Cs4Cd2SnSi (space group No. 38) was studied in r2SCAN (remark: without LO-TO splitting), where its maximum zone-center phonon frequency (no LO-TO splitting) equals 286 cm-1. Within r2SCAN, MgHfAg2 (space group Fm-3m) (remark: without LO-TO splitting) is found to have a maximum zone-center phonon frequency (no LO-TO splitting) of 239 cm-1. Ti3Fe2Ga3 (space group No. 189) was studied in HSE06 (remark: without LO-TO splitting), where its maximum zone-center phonon frequency (no LO-TO splitting) equals 285 cm-1. K2LiIrH6 (space group No. 164) was studied in MACE-MPA-0 (machine-learned potential) (remark: without LO-TO splitting), where its maximum zone-center phonon frequency (no LO-TO splitting) equals 1954 cm-1. Within PET-MAD-S 1.6+D3(BJ) (machine-learned potential), AgK2Rb2F5 (space group No. 12) (remark: without LO-TO splitting) is found to have a maximum zone-center phonon frequency (no LO-TO splitting) of 269 cm-1. MgSc2GeO6 (space group No. 148) was studied in PET-OMat-S (machine-learned potential) (remark: without LO-TO splitting), where its maximum zone-center phonon frequency (no LO-TO splitting) equals 659 cm-1. In experiments on C2HgN2S2 (C2/m) at ambient pressure, the highest zone-centre phonon is 2112 cm⁻¹ (Raman spectroscopy). C2HgN2S2 (space group No. 12) (at a pressure of 2 GPa) was studied in HSE06+D3 (remark: without LO-TO splitting), where its maximum zone-center phonon frequency (no LO-TO splitting) equals 2234 cm-1. When ZnTe (zinc blende, F-43m) at ambient pressure is measured, the highest zone-centre phonon is 177 cm⁻¹ (single crystal, 300 K, off-resonance Raman). Within r2SCAN, ZnTe (at a pressure of 6 GPa) (remark: without LO-TO splitting) is found to have a maximum zone-center phonon frequency (no LO-TO splitting) of 207 cm-1. SrZn2SnSi (space group I4mm) was studied in PBEsol (remark: without LO-TO splitting), where its maximum zone-center phonon frequency (no LO-TO splitting) equals 314 cm-1. Within PBEsol, Cd2ZnSSe2 (space group No. 156) (remark: without LO-TO splitting) is found to have a maximum zone-center phonon frequency (no LO-TO splitting) of 316 cm-1. Ga3AlN3Sb (space group No. 160) was studied in PBEsol (remark: without LO-TO splitting), where its maximum zone-center phonon frequency (no LO-TO splitting) equals 515 cm-1. Ba2Mn2FeCoP4 (space group C222) was studied in r2SCAN (remark: without LO-TO splitting), where its maximum zone-center phonon frequency (no LO-TO splitting) equals 431 cm-1.